DFT results

formula  symmetry  case  method  remark  result  experiment
CsBaI3  Pm-3m  -  GW (G0W0@LDA)  -  computed smallest direct gap 5.423 eV  -
C14 TiCr2  -  -  DFT-r2SCAN  -  density of states within about 0.4 eV of the Fermi level 0.672 states/eV per atom  -
HgTe  P3221  at 2 GPa  DFT-PBEsol  without LO-TO splitting  highest zone-center phonon 167 cm-1  HgTe (zinc blende, F-43m): highest zone-centre phonon 116 cm⁻¹ (film, 1.5 K, resonant Raman scattering)
AgVF5  Pnma  -  PBE+U  -  lattice constant a 5.867 Å; lattice constant b 8.349 Å; lattice constant c 9.276 Å  -
SnP  P-3m1  -  r²SCAN+D3(BJ)  -  density of states within about 0.2 eV of the Fermi level 0.182 states/eV per atom; mean Fermi velocity 4.930 10⁵ m/s  -
Ga3PAs2  P3m1  at 6 GPa  DFT-PBE  -  volume 21.1 Å³/atom  -
LaVN2Br2  Pmm2  -  DFT-PBEsol  doubtful: it includes the strain energy of another functional's geometry  formation energy -1.16 eV/atom  -
Hf2Ti3N5  R-3m  [0001] axis strained uniaxially by -1%  MACE-MPA-0 (machine-learned potential)  -  volume 10.4 Å³/atom  -
Al3GaN4  Pm-3m  -  revPBE  -  lowest optical phonon at the zone centre (negative if imaginary) 216.4 cm⁻¹  -
HfZrTi2O8  C222  -  SevenNet-l3i5 (machine-learned potential)  -  volume 13.1 Å³/atom  -
TiWCN  R3m  -  DFT-r2SCAN  -  formation energy -0.80 eV/atom  -
CoRhIr2Cu2  Pmm2  -  PET-OMat-S (machine-learned potential)  -  formation energy 0.11 eV/atom  -